Simulation summary

RuCoSi₂ (#123) by PBEsol → volume 11 Å³ per atom
B2 RhAl (#221) by WC → volume 13 Å³ per atom
rock-salt MgO, under an applied pressure of 1.5 GPa by PBEsol → volume 9 Å³ per atom [experimental value: MgO (Fm-3m) at ambient pressure: volume 9.31 Å³/atom (296 K, diffraction)]
zinc-blende ZnS (F-43m), at 5 GPa by PBE → volume 19 Å³ per atom [experimental value: ZnS (F-43m) at ambient pressure: volume 19.78 Å³/atom (diffraction)]
RuO2 (P42/mnm) by PBE → volume 11 Å³ per atom [experimental value: volume 10.45 Å³/atom (diffraction)]
InBSbP (#156) by PBE → volume 21 Å³ per atom
RbYS₂ (#166), -3% (0001) biaxial strain by PET-OMat-S (machine-learned potential) → volume 27 Å³ per atom [experimental value: unstrained RbYS2 (R-3m): volume 26.95 Å³/atom (302 K, diffraction)]
AlCu₃ (#187) by PBE → volume 13 Å³ per atom
PbBe₂P₂ (#164) by LAK → volume 18 Å³ per atom
sulvanite Cu₃NbSe₄ (#215) by PW91 → volume 23 Å³ per atom
2H-SiC (#186), under an applied pressure of 6 GPa by PBE → volume 10 Å³ per atom [experimental value: SiC (P63mc) at ambient pressure: volume 10.34 Å³/atom (diffraction)]
beta-NaN₃ by PBEsol → volume 15 Å³ per atom